[r2SCAN] platinum (Pt), (111) slab, approximately 9 Å thick, with Ni on the outermost Pt sites: total magnetic moment per atom = 0.6 Bohr magnetons per atom
[HSE06] Fe₂AgS₃ (010) surface (P2₁/c, No. 14), t_film = 9.2 Å: total magnetic moment per atom = 1.1 Bohr magnetons per atom
[PBEsol] TiMn₂Pt₃ (Cmmm, No. 65) (remark: not the ground state): total magnetic moment per atom = 1.2 Bohr magnetons per atom
[PBEsol] Mn6Ga5Al (Cmmm), (010) surface, 5.7 Å film: total magnetic moment per atom = 1.4 Bohr magnetons per atom
[PBEsol] Na₂US₃ (010) surface (C2/m, No. 12), t_film = 17.8 Å: total magnetic moment per atom = 0.3 Bohr magnetons per atom
[r2SCAN+rVV10] HCoO2 (R-3m), (11-20) surface, 11.4 Å film: total magnetic moment per atom = 0.2 Bohr magnetons per atom
[r2SCAN] Ba₂LaRhO₆ (110) surface (Fm-3m, No. 225), t_film = 9.0 Å: total magnetic moment per atom = 0.2 Bohr magnetons per atom
[HSE06+SOC] ZnMoF₆ (C2/m, No. 12), 2D sheet, layer number N = 1: total magnetic moment per atom = 0.2 Bohr magnetons per atom
[HSE06] Mn₂Fe₃Co₂, (110) slab, roughly 11 angstroms thick, using the ordered phase's crystallographic axes, outermost cobalt atoms replaced by palladium: total magnetic moment per atom = 2.5 Bohr magnetons per atom
[r2SCAN] La3MnGaS7 (P63) (remark: not the ground state): total magnetic moment per atom = 0.4 Bohr magnetons per atom
[r2SCAN] FeCo₅ (P-62m, No. 189): total magnetic moment per atom = 1.9 Bohr magnetons per atom
[r2SCAN] Zn3NiO4 (Cmmm) (remark: not the ground state): total magnetic moment per atom = 0.2 Bohr magnetons per atom
[PBEsol] Mn2Fe5Al (I4/mmm): total magnetic moment per atom = 1.2 Bohr magnetons per atom
[r2SCAN] wolframite-type iron(II) molybdate (110) surface, t_film = 7.1 Å (remark: doubtful): total magnetic moment per atom = 0.7 Bohr magnetons per atom
[r2SCAN] TaVCrCo (I4/mmm, No. 139) (remark: doubtful): total magnetic moment per atom = 0.3 Bohr magnetons per atom
[N12] LuY₂Fe₃Co₆ (R-3m, No. 166): total magnetic moment per atom = 1.1 Bohr magnetons per atom
[PBEsol+SOC] KNa₂NiO₂ (I4/mmm, No. 139): total magnetic moment per atom = 0.2 Bohr magnetons per atom
[r2SCAN] Mn₃P (Cmcm, No. 63) (remark: not the ground state): total magnetic moment per atom = 2.2 Bohr magnetons per atom
[r2SCAN+rVV10] TiRuFeGe (110) surface (F-43m, No. 216), t_film = 6.2 Å (remark: doubtful): total magnetic moment per atom = 0.4 Bohr magnetons per atom
[r2SCAN] TaMnGe (P-62m, No. 189): total magnetic moment per atom = 1.0 Bohr magnetons per atom
[HLE17] SrVO₃ (010) surface (P2₁/m, No. 11), t_film = 7.9 Å (remark: doubtful): total magnetic moment per atom = 0.0 Bohr magnetons per atom
[PBEsol] URh₂Ge₂ (100) surface (P4/nmm, No. 129), t_film = 6.2 Å (remark: not the ground state): total magnetic moment per atom = 0.5 Bohr magnetons per atom
[r2SCAN] CoPt2 (Cmcm), (001) surface, 7.6 Å film: total magnetic moment per atom = 0.9 Bohr magnetons per atom
[PBEsol] tricobalt boride (Co₃B) (Pnma, No. 62): total magnetic moment per atom = 0.8 Bohr magnetons per atom; vs experiment: net moment = 0.825 μB/atom (at a low temperature, on a bulk sample)